Simulation summary

| Formula | Space group | System | experiment | Functional | Remark | Result |
|---|---|---|---|---|---|---|
| Nb3W | R-3m | (0001) surface, 4.6 Å film | - | DFT (LDA) | - | density of states within about 0.2 eV of the Fermi level 1.071 states/eV per atom |
| orthorhombic LaNbO4 (lanthanum niobate) | Cmc2_1, #36 | (010) surface plane, 14.6 Å thick film | - | MACE-MPA-0 (machine-learned potential) | - | surface energy 0.70 J/m² |
| Pt3Te8 | R-3 | (0001) surface, 3.6 Å film | - | hybrid DFT (HSE06) | doubtful | electron affinity 3.71 eV |
| orthorhombic Ag2SnSe2Te(010) surface | Cmc2_1, #36 | 7.5 Å thick film | - | DFT (LDA) | - | ionization potential 5.28 eV |
| Ca2AgAuAs2 | - | film, in (11-20) orientation,, approximately 9 Å thick | - | hybrid DFT (HSE06) | doubtful: this k-mesh is coarse for a metal | ionization potential 4.27 eV |
| trigonal Ba3Cu4P4 | P-3m1, #164 | point defect Zr_Ba (site 2 of 2), substitution level 1/9 | - | HSE12s | - | density of states within about 0.4 eV of the Fermi level 0.286 states/eV per atom |
| CoGe2 | I4/mcm | (101) surface, 3.8 Å film | - | DFT (LDA) | - | density of states within about 0.2 eV of the Fermi level 0.834 states/eV per atom |
| tetragonal HfPd5Al | P4/mmm, #123 | - | - | DFT-PBEsol | - | density of states within about 0.4 eV of the Fermi level 0.218 states/eV per atom; shear modulus (Hill average) 74.00 GPa; Young's modulus (Hill average) 194.5 GPa; elastic constant C11 252.4 GPa; elastic constant C12 137.5 GPa; elastic constant C13 136.9 GPa |
| tetragonal Ba2Au4AlGe3 | P-4m2, #115 | - | - | WC | doubtful: it includes the strain energy of another functional's geometry | energy of formation -0.58 eV per atom |
| stannite Cu2CdSiTe4 | I-42m, #121 | point defect Re_Cd, substitution level 1/4 | - | DFT (r2SCAN) | - | substitution energy 4.00 eV |
| rhombohedral Zn7S5SeTe | R3m, #160 | point defect S_i×, 42 atoms per supercell, pure elements as reference | - | DFT-PBEsol | - | defect formation energy 1.09 eV |
| Heusler TiCo2Al(110) surface | - | 6.1 Å thick film | - | DFT (LDA) | - | net moment 0.00 μB per atom |
| tetragonal WFeIr2 | I4/mmm, #139 | - | - | PET-OMat-S (machine-learned potential) | - | volume 14.1 Å³ per atom |
| beta-strontium cyanamide(11-20) surface | - | 5.9 Å thick film | - | N12-SX | - | calculated smallest direct gap 3.269 eV |
| monoclinic V2O5 (vanadia) | C2/m, #12 | ultrathin sheet, 2 ML | bulk V2O5 (orthorhombic, Pmmn): optical gap 2.2 eV (single crystal, optical absorption edge) | mBEEF | - | calculated band gap 2.39 eV |
| cubic Cs2KIrF6(110) surface | Fm-3m, #225 | 12.8 Å thick film | - | DFT (r2SCAN) | - | surface energy 0.40 J/m² |
| ZnO2 | Pa-3 | - | ZnO2 (Pa-3): band gap 4.6 eV (nanostructure, optical absorption) | vdW-DF3-opt1 | - | calculated widest gap near the Fermi level 2.290 eV; calculated gap between filled and empty levels 2.290 eV |
| tetragonal KLiZnTe2(100) surface | I-4m2, #119 | 17.3 Å thick film | - | r2SCAN+D3(BJ)-ATM | - | calculated smallest direct gap 1.681 eV |
| tetragonal Al2GeS | I-42d, #122 | - | - | DFT-PBEsol | - | bulk modulus 66 GPa |
| rhombohedral InGa2Al3SbP5 | R3, #146 | - | - | DFT-PBEsol | - | energy of formation -0.35 eV per atom |
| monoclinic Mg3La4Co2 | P2/m, #10 | point defect V_Mg× (10-fold site), 36 atoms per supercell, pure elements as reference | - | DFT (LDA) | doubtful: it includes the strain energy of another functional's geometry | defect formation energy 1.64 eV |
| orthorhombic MgCoAs(010) surface | Pnma, #62 | 7.9 Å thick film | - | DFT (LDA) | doubtful: it includes the strain energy of another functional's geometry | surface energy 1.36 J/m² |
| Y5Ir4In | P4/mmm | (110) surface, 4.7 Å film | - | DFT-PBEsol | - | surface energy 1.19 J/m² |
| SrCaAuSi3 | Fmmm | As substituting for Si (site 1 of 2), 1 in 12 | - | PET-OMAD-S (machine-learned potential) | - | substitution energy -0.11 eV |
| tetragonal TaWN | P4/nmm, #129 | - | - | WC | - | density of states within about 0.4 eV of the Fermi level 0.233 states/eV per atom |
| tetragonal La2CoAl8 | P4/mmm, #123 | point defect Al_La×, 33 atoms per supercell, pure elements as reference | - | DFT (r2SCAN) | - | defect formation energy 2.49 eV |
| monoclinic Y3Sc2AlN6(010) surface | C2/m, #12 | 4.9 Å thick film | - | DFT-PBEsol | - | work function 2.89 eV |
| SrZnC2N4 | P21/m | Ge substituting for C (site 1 of 2), 1 in 8 | - | hybrid DFT (HSE06) | - | substitution energy 3.40 eV |
| tetragonal Sc2ZrCo3 | P4/mmm, #123 | point defect Ta_Sc, substitution level 1/8 | - | r2SCAN+rVV10 | - | density of states within about 0.4 eV of the Fermi level 0.412 states/eV per atom; spin polarisation near the Fermi level 48.71 %; largest spin moment on one atom 1.267 μB |
| NpPd2Si2 | I4/mmm | - | - | HISS | not the ground state | density of states within about 0.4 eV of the Fermi level 0.428 states/eV per atom; spin polarisation near the Fermi level -10.93 %; largest spin moment on one atom 3.773 μB |
| rhombohedral La3Rh2 | R-3, #148 | point defect Hf_La (4-fold site), substitution level 1/18 | - | hybrid DFT (HSE06) | - | density of states within about 0.4 eV of the Fermi level 0.649 states/eV per atom |
| trigonal Ti2Pd3Te8Se2 | P3m1, #156 | - | - | r2SCAN+D3(BJ) | - | lattice constant a 3.897 Å; lattice constant c 28.57 Å |